First-principles data

## Ir2Mn in Cmmm, under uniaxial strain of +1.2% in the [010] direction
BEEF-vdW results
DOS within ~0.2 eV of EF: 1.006 states/eV per atom
degree of spin polarisation around EF: 52.75 %
maximum site-projected spin moment: 2.907 μB
strain energy Es: 1.800 meV atom⁻¹
uniaxial normal stress (compression negative): 3.502 GPa

## Sn2PtCdO6 in Cmmm, under uniaxial strain of -1.5% in the [001] direction
r2SCAN results
cell volume per atom: 12 Å³/atom

## Fe2La2O3S2 in I4/mmm
HSE06 results
maximum site-projected spin moment: 3.498 μB
lab value: ordered moment 3.3 μB (anti-Sr2MnO2Mn2Sb2 type, tetragonal, for Fe, 1.8 K, neutron powder diffraction)

## Cu2GeS2Se in Imm2, biaxially strained by +1% in the (001) plane, cell otherwise fixed
HSE06 results
strain energy Es: 1.850 meV atom⁻¹
direction-averaged in-plane stress σip (positive for tension): 1.477 GPa

## MgSrBaTe3 in Cmcm
r2SCAN results
remark: without LO-TO splitting
highest-frequency Γ mode without LO–TO splitting: 269 cm⁻¹

## ZrSc3As2 in P-4m2
PBEsol results
computed bandgap: 0.0 eV

## CuSiP2 in I-42d
PET-MAD-S 1.6 (machine-learned potential) results
cell volume per atom: 18 Å³/atom

## Cd2Be2Se3Te in Pm
optB88-vdW results
formation enthalpy: -0.5 eV/atom